DFT results

Crystal	Symmetry	Case	Functional	Remark	Result	expt.
Cl$_2$CoO$_2$Sr$_2$	I4/mmm	-	hybrid DFT (HSE06)	doubtful: it includes the strain energy of another functional's geometry	ΔH$_f$ -2.41 eV/atom	-
CaPb$_2$Te$_3$ (calcium lead telluride)	I4/mmm	-	DFT (PBEsol)	-	volume per atom 32.8 A^3/atom	-
Y3Sc3Al2N8	R3m	+0.75% uniaxial strain along [1-100]	DFT (r2SCAN)	-	volume per atom 11.8 A^3/atom	-
BaHfAs2	P63/mmc	-	DFT (LDA)	-	electronic density of states near the Fermi level (within about 0.2 eV) 0.201 states/eV per atom	-
GeLi$_2$Se$_4$Sr	I-42m	-	DFT (PBEsol)	-	volume per atom 23.6 A^3/atom	-
SrNiCuSi (strontium nickel copper silicide)	R3m	-	RPA@r2SCAN	-	ΔH$_f$ -0.35 eV/atom	-
O$_3$S	P-42$_1$c	at 4 GPa	r2SCAN+D3(BJ)	-	volume per atom 11.4 A^3/atom	O3S (Pna21) at ambient pressure: volume = 14.49 Å³/atom (diffraction)
intermetallic Fe$_4$PtNi	Cmmm	+1.6% biaxial strain in the (001) plane, other dimensions held	PBEsol+DMFT	-	largest screened d-shell local moment in the paramagnetic phase 2.110 Bohr magnetons; largest instantaneous d-shell magnetic moment 2.548 Bohr magnetons	-
intermetallic ZrAuCuIn	F-43m	on the lattice of ZrRhCuIn	DFT (r2SCAN)	-	electronic density of states near the Fermi level (within about 0.2 eV) 0.336 states/eV per atom; Fermi velocity averaged over the Fermi surface 6.697 10⁵ m/s	-
HfMnO$_9$Pb$_3$Ti	P3m1	-	hybrid DFT (HSE06)	-	computed electronic band gap 2.79 eV	-
intermetallic Hf$_2$MnCo$_3$	R-3m	-	PET-OMat-S (machine-learned potential)	-	ΔH$_f$ -0.37 eV/atom	-
InSc$_2$Al$_4$N$_7$ (indium scandium aluminum nitride)	R3m	on the lattice of InGa2Al4N7	hybrid DFT (HSE06)	-	computed E$_g$^dir 2.981 eV	-
BaSrPb4	P2/m	-	DFT (r2SCAN)	-	ΔH$_f$ -0.59 eV/atom	-
O$_2$Se	Pmc2$_1$	+2% biaxial strain in the (010) plane	rev-vdW-DF2	doubtful: it relaxed to a cell whose proportions differ from the given one's by over 8%	electron effective mass 0.94 mₑ	-
Ge$_9$Si	I-4	-	GFN1-xTB (tight binding)	without LO-TO splitting	ω$_{max}$(Γ) 298 1/cm	-
CoFe$_2$Ga$_4$Hf$_2$Ir$_4$Ni$_3$	Fmm2	-	DFT (r2SCAN)	-	electronic density of states near the Fermi level (within about 0.4 eV) 0.469 states/eV per atom; spin polarisation in the vicinity of the Fermi level -5.05 %; highest spin magnetic moment among all atomic sites 2.950 Bohr magnetons	-
ZnNbVO6	Cm	+2% uniaxial strain along [100], other dimensions held	DFT (LDA)	doubtful	electron effective mass 2.77 mₑ	-
CaSn2Se3	Immm	-	DFT (LDA)	-	computed E$_g$^dir 0.665 eV	-
Sr$_2$CdO$_3$ (strontium cadmium oxide)	I4/mmm	-	DFT (PBEsol)	-	VRH shear modulus G 55.92 GPa; E$_{Hill}$ 141.3 GPa; C11 166.6 GPa; C12 68.18 GPa; C13 59.18 GPa	-
intermetallic Nb$_2$MoPt	P4/mmm	-	MACE-MPA-0 (machine-learned potential)	-	volume per atom 16.8 A^3/atom	-
TiNbN$_2$ (titanium niobium nitride)	P4/mmm	+1.6% biaxial strain in the (001) plane, other dimensions held	DFT (r2SCAN)	-	⟨d$_{NN}$⟩ 2.159 angstrom; shortest Ti–neighbor distance in the first coordination shell 2.159 angstrom; longest Ti–neighbour distance in the first coordination sphere 2.206 angstrom	-
CsFeI3	P63/mmc	spins ferromagnetic	hybrid DFT (HSE06)	-	volume per atom 41.3 A^3/atom	-
AgCNSe	Pnnm	-1.2% biaxial strain in the (010) plane	DFT (PBEsol)	-	hole effective mass (harmonic mean over directions) 0.598 mₑ; energy difference ΔE with respect to the unstrained lattice 0.855 meV atom⁻¹; avg. in-plane stress (+ = tension) -0.433 GPa	-
MgSn$_2$Sb$_2$ (magnesium tin antimonide)	R-3m	on the lattice of MgSn2As2	PBEsol+SOC	-	electronic density of states near the Fermi level (within about 0.2 eV) 0.309 states/eV per atom	-
HgPb$_4$S$_3$Se$_2$	I4mm	-	PET-OMat-S (machine-learned potential)	-	ΔH$_f$ -0.44 eV/atom	-
C$_2$Si$_2$Ta$_3$Ti	P3m1	-	DFT (PBEsol)	-	ΔH$_f$ -0.69 eV/atom	-
BGaN$_2$	P3m1	-1% biaxial strain in the (0001) plane	WC	-	hole effective mass (harmonic mean over directions) 0.716 mₑ	-
Sc$_3$UCo$_6$Ge$_2$ (scandium uranium cobalt germanide)	P3m1	+3% biaxial strain in the (0001) plane	HISS	-	volume per atom 14.2 A^3/atom	-
intermetallic MoGa	Pnma	-	r2SCAN-L	-	electronic density of states near the Fermi level (within about 0.2 eV) 1.049 states/eV per atom; energy relative to the I41/amd phase -0.350 meV atom⁻¹	-
CoV$_3$P$_4$ (cobalt vanadium phosphide)	Pm	-	hybrid DFT (HSE06)	-	computed electronic band gap 0.00 eV	-
RePd6Au2	C2/m	-	PET-OMat-S (machine-learned potential)	-	volume per atom 15.7 A^3/atom	-
orthorhombic BaO$_3$Ti	-	-	HISS+SOC	doubtful	hole effective mass (harmonic mean over directions) 1.287 mₑ	-